[DFT-PBEsol] WNbTaHf₂C₅ (space group Cm): DOS within ~0.4 eV of EF = 0.312 states/eV per atom, Hf₂TaNb₂C₅–Hf₂TaW₂C₅ mixing energy (C2/m endmembers as reference) = -4.222 meV per atom
[PET-OMat-S (machine-learned potential)] WSiC2 (space group P3m1): C44 = 64.14 GPa
[DFT-PBE] TiZr₂Si₃O₁₂ (space group P2) (remark: doubtful: the cell and its end members may not have kept one structure): TiSiO₄–ZrSiO₄ mixing energy (P2 endmembers as reference) = -6.502 meV per atom
[PET-OMat-S (machine-learned potential)] In2GaN3 (space group P3m1), neutral In vacancy (site 3 of 4), 36-atom cell, from the pure elements: ΔEf = 5.9 eV
[DFT-PBEsol] ZrNb3C4 (space group R-3m), O substituting for C (next to 6 Nb), 1 in 16: DOS within ~0.4 eV of EF = 0.302 states/eV per atom
[PET-OMat-S (machine-learned potential)] NiPtCoFe (space group P4mm), (110) slab, 5.5 Å film: γ_surf = 2.2 J m-2
[PBE0@PBE] NaSbTe2 (space group R-3m), (11-20) surface, 4.4 Å film: theoretical smallest valence-to-conduction band gap at the same k-point = 2.755 eV [experimental value: bulk NaSbTe2 (alloy, Fm-3m): band gap = 0.47 eV]
[PET-OMat-S (machine-learned potential)] MoTiP (space group Pmn2₁): compression modulus = 196 GPa
[LDA+U] TiHfPbSrO₆ (space group I4̄) (remark: doubtful): hole effective mass mh* harmonically averaged over directions = 1.148 m_e
[SCAN] zinc blende BP (space group F4̄3m): theoretical electronic band gap = 1.5 eV [experimental value: band gap = 2.1 eV]
[DFT-PBE] trirutile Fe₂TeO₆, (001) slab, 4.5 Å film (remark: not the ground state): work function φ = 5.7 eV
[PET-OMat-S (machine-learned potential)] TaAsP (space group C2/m), (100) surface, 8.0 Å film: γ_surf = 1.2 J m-2
[DFT-PBEsol] Al₅Ni (space group P2/m): volume per atom = 15 A^3/atom
[PET-MAD-S 1.6+D3(BJ) (machine-learned potential)] Bi₂Te₃ (space group R3̄m): GH = 15.73 GPa, Hill Young's modulus EH = 39.80 GPa, C11 = 56.45 GPa, C12 = 16.78 GPa, C13 = 19.10 GPa, C33 = 36.06 GPa [experimental value: shear modulus = 18 GPa (polycrystal, 300 K, resonant ultrasound), Young's modulus = 47 GPa (polycrystal, 300 K, resonant ultrasound), C11 = 68.5 GPa (280 K, ultrasound), C12 = 21.77 GPa (single crystal, 300 K), C13 = 27.04 GPa (single crystal, 300 K, sound velocity), C33 = 52 GPa (Brillouin scattering near the c axis)]
[DFT (LDA)] Be2Cd2HgTe5 (space group R3m), (11-20) surface, 6.4 Å film: theoretical electronic band gap = 1.3 eV
[PET-OMAD-S (machine-learned potential)] Ta₆CN₂ (space group P312), neutral nitrogen vacancy (site 1 of 2), 27-atom cell, from the pure elements: ΔEf = 3.7 eV
[DFT-r2SCAN] Zr₂HfS₆ (space group P3̄m1), (112̄0) slab, 4.7 Å film: valence band maximum below the vacuum level = 5.4 eV
[DFT-PBEsol] Pt₂CeSi₂ (space group P4/nmm), (100) slab, 6.3 Å film: work function φ = 4.2 eV
[DFT-PBEsol] SnGeO₄ (space group P4̄2₁m), (100) slab, 6.9 Å film: valence band maximum below the vacuum level = 8.1 eV
[PBE+D3(BJ)] VSe₂ (space group P3̄m1): lattice constant a = 3.302 Å, cell parameter along the c axis = 5.973 Å, crystal density = 6.149 g cm⁻³, ⟨dNN⟩ = 2.473 Å, average layer-to-layer distance = 5.973 Å [experimental value: a = 3.36, c = 6.13 Å (CdI2 type (C6))]
[rev-vdW-DF2] 1T-CrTe₂: volume per atom = 25 A^3/atom
[PET-MAD-S 1.6 (machine-learned potential)] SnKAs (space group P6₃mc), (101̄0) slab, 14.2 Å film (remark: doubtful: the cells may differ in a second way, such as a distortion that only some of them made, so their differences needn't come from the stated change): γ_surf = 0.6 J m-2
[DFT-r2SCAN] Mo₂WTa₃ (space group Amm2), neutral tantalum vacancy (next to 2 Mo, 4 Ta and 2 W), 36-atom cell, from the pure elements: ΔEf = 4.1 eV
[DFT-r2SCAN] BiVP2Br2 (space group Pm), sheet, 2 layers (remark: doubtful): work function φ = 5.9 eV